First-principles data

Q: What does LAK give for NbMoRu6 in P4/mmm, tetragonal ((001) biaxial strain, ε = +2%)?
A: The calculated E_gap is 0.0 eV.

Task: estimate the DFT-LDA result for tetragonal HfO2.
Answer: calculated E_gap 4.6 eV
In the lab, HfO2 (monoclinic, P21/c) shows a band gap of 6.0 eV (approximate).

Task: estimate the LAK result for Sc4Al3N7 in R-3m (-3% biaxial strain in the (0001) plane).
Answer: calculated E_gap 1.1 eV

Task: estimate the WC result for YGaN2 in I4_1/amd, tetragonal (constrained to the YScN2 lattice).
Answer: calculated E_gap 0.8 eV

Task: estimate the HSE06@PBE result for HfSnSe4 in P-3m1, trigonal ((0001) biaxial strain, ε = -0.8%).
Answer: calculated E_gap 1.0 eV

Q: What does HSE06@PBE give for WMoS4 in P-6m2, hexagonal ((0001) biaxial strain, ε = +1.2%)?
A: The calculated E_gap is 1.3 eV.
In the lab, unstrained WMoS4 (alloy, P63/mmc) shows a band gap of 1.4 eV (photoluminescence at ambient conditions).

Task: estimate the HSE result for a 2D sheet of WMoS2Se2 (biaxial in-plane strain ε = +1.6%).
Answer: calculated E_gap 1.9 eV

Task: estimate the GW (G0W0@PBE) result for rutile SnO2 in P42/mnm.
Answer: calculated E_gap 2.4 eV
In the lab, it shows a band gap of 3.7 eV (n-type).

Q: What does HSE give for orthorhombic BaTiO3 ((010) biaxial strain, ε = -1%)?
A: The calculated E_gap is 3.6 eV.
When BaTiO3 (P4mm) is measured, the band gap is 3.2 eV (undoped).

Task: estimate the HSE06@PBE result for MgZn3O4 in Pmm2, orthorhombic ((001) biaxial strain, ε = -3%).
Answer: calculated E_gap 3.0 eV
In experiments on Mg0.25Zn0.75O (alloy, wurtzite, P63mc), the band gap is 3.8 eV (film, 300 K, optical absorption).

Task: estimate the r²SCAN result for Pt4AuCuSn2 in Amm2, orthorhombic.
Answer: calculated E_gap 0.0 eV

Task: estimate the HSE06@PBE result for BC2N in P222_1, orthorhombic (uniaxially strained by +2% along [001]).
Answer: calculated E_gap 3.5 eV
When unstrained BC2N (phase not stated) is measured, the band gap is 2.0 eV.

Q: What does GGA-PBE give for Zr4CN3 in Cmmm?
A: The calculated E_gap is 0.0 eV.

Task: estimate the r²SCAN result for In2VPO8 in Amm2, orthorhombic ((001) biaxial strain, ε∥ = +3.6%, ε⊥ = 0).
Answer: calculated E_gap 3.2 eV

Q: What does PBE0 give for CdI2-type HfS2 (sheared by +3.38% between the [1-100] and [0001] axes)?
A: The calculated E_gap is 2.5 eV.
Experimentally, unstrained HfS2 (P-3m1) has a band gap of 1.96 eV.

Task: estimate the HSE06@PBE result for Ge3Si13 in Cm, monoclinic ((001) biaxial strain, ε = -0.8%).
Answer: calculated E_gap 1.1 eV

Task: estimate the r2SCANh result for α-V2O5 ((100) biaxial strain, ε = +3%).
Answer: calculated E_gap 3.1 eV
Measurements on unstrained V2O5 (Pmmn) find a band gap of 2.17 eV.

Q: What does PBE0 give for PbFe2TiO6 in R3, rhombohedral ((0001) biaxial strain, ε = +1%)?
A: The calculated E_gap is 3.2 eV.

Q: What does LAK give for Cu3Al2S6 in R3?
A: The calculated E_gap is 0.0 eV.

Task: estimate the RPBE result for InB5As6 in Amm2, orthorhombic (3 GPa).
Answer: calculated E_gap 0.0 eV

Q: What does HSE give for Cs2AgScF6 in Fm-3m, cubic?
A: The calculated E_gap is 5.7 eV.

Q: What does GGA-PBE give for BaO in P4/nmm, tetragonal (constrained to the PbO lattice)?
A: The calculated E_gap is 2.4 eV.
Experimentally, unstrained BaO (NaCl structure, Fm-3m) has a band gap of 3.98 eV (2 K, direct, at X).

Q: What does GGA-PBEsol give for Co6Pd in C2/m, monoclinic ((100) biaxial strain, ε∥ = -3%, ε⊥ = 0)?
A: The calculated E_gap is 0.0 eV.

Task: estimate the HSE06@PBE result for Ga3AlP3As in Cm, monoclinic ((001) biaxial strain, ε = +1.5%).
Answer: calculated E_gap 1.9 eV

Task: estimate the GW (G0W0@PBE) result for zinc-blende InP in F-43m.
Answer: calculated E_gap 0.9 eV
In experiments on it, the band gap is 1.3 eV (300 K).

Task: estimate the GGA-PBEsol result for BaZrFe4P4 in C2/m.
Answer: calculated E_gap 0.0 eV

Task: estimate the HSEsol result for InN.
Answer: calculated E_gap 0.7 eV
As measured, it has a band gap of 0.68 eV (300 K, direct).

Q: What does r2SCAN+rVV10 give for BiI in P6_3/mmc, hexagonal?
A: The calculated E_gap is 0.0 eV.
In experiments on BiI (C2/m), the band gap is 0.12 eV (at 316 K, by angle-resolved photoemission, on a single crystal).

Task: estimate the GGA-PBEsol result for tetrataenite (NiFe) (uniaxially strained by -1.5% along [001]).
Answer: calculated E_gap 0.0 eV

Q: What does r²SCAN give for CrPtTe4 in P2/m, monoclinic (4 GPa)?
A: The calculated E_gap is 0.0 eV.

Task: estimate the GGA-PBEsol result for CsPbI3 in Pm-3m, cubic.
Answer: calculated E_gap 1.2 eV

Task: estimate the GLLB-SC result for cubic K2SnBr6 in Fm-3m, cubic.
Answer: calculated E_gap 2.7 eV